Crystal; Symmetry; System; Method; Remark; Theoretical electronic band gap [eV]; lab value
LiTaO3; P4/mbm; -; HSE06@PBE; -; 4.22; LiTaO3 (R3c): band gap = 4.7 eV
tetragonal Sr2AlTaO6; P4/mmm; -; SCAN; -; 1.41; -
tetragonal KCuTiN2; P-4m2; -0.5% biaxial strain parallel to (001); DFT-LDA; -; 1.14; -
HgBr2; -; ultrathin sheet; HSE06@PBE; -; 3.28; -
trigonal ordered In0.5Ga0.5As; P3m1; -; PBE+D3(BJ); -; 0.00; In0.5Ga0.5As (alloy, F-43m): band gap = 0.81 eV
monoclinic ordered Hf0.5Ti0.5Cl4; P2; -; DFT-LDA; -; 2.28; -
SnSi5; Imm2; -1% biaxial strain in the (001) plane; DFT (PBEsol); doubtful: the gap is so narrow that the bands may be crossed or inverted; 0.14; -
LiBiGe2O6; P4/mmm; at 12 GPa; HSE06+D3(BJ); -; 3.04; -
cubic Mg2OsH6; Fm-3m; +3% (111) biaxial strain, out-of-plane dimension fixed; LDA (VWN); -; 3.10; -
rhombohedral Mg2BVO6; R3; -; DFT (PBEsol); -; 2.96; -
Cd2MgSe3; P3m1; +1.5% uniaxial strain along [1-100]; r2SCAN0; -; 2.96; -
trigonal ScAl2BN4; P3m1; keeping the GaAl2BN4 lattice; hybrid DFT (HSE06); -; 3.50; -
In6P5N; P31m; -; DFT (r2SCAN); -; 0.35; -
trigonal GeBi3SbS7; P3m1; -; DFT-LDA; -; 0.45; -
tetragonal ordered BaZr0.5Ti0.5O3; P4/mmm; +1.2% shear, axes [100] and [001]; DFT (PBE); -; 1.82; unstrained BaZr0.5Ti0.5O3 (alloy, Pm-3m): band gap = 3.3 eV (diffuse reflectance)
monoclinic Pb3SnTi2O9; Cm; ε_[010] = +0.5%, uniaxial; PBE0; doubtful: the cell may not be fully relaxed; 4.28; -
tetragonal SiGe5; I-4m2; under an applied pressure of 4.5 GPa; WC; -; 0.33; -
15R-ZnS; R3m; -; mBJ; -; 3.83; ZnS (β, F-43m): band gap = 3.66 eV
monoclinic ordered Mg0.375Zn0.625S; Pm; -2% biaxial strain parallel to (100); HSE06@PBE; -; 3.56; -
MnZrO3; R-3; -; PBE+U; -; 3.39; -
rhombohedral Al2S3; R-3c; -; HSE06@PBE; -; 3.36; Al2S3 (P61): band gap = 4.1 eV
rhombohedral Bi2Te2Se; R-3m; -; HSEsol; -; 0.32; band gap = 0.3 eV
Au3PdCu4Sn4; Amm2; -; DFT (PBE); -; 0.00; -
monoclinic TiSiN2O; Cc; -; DFT-LDA; -; 2.50; -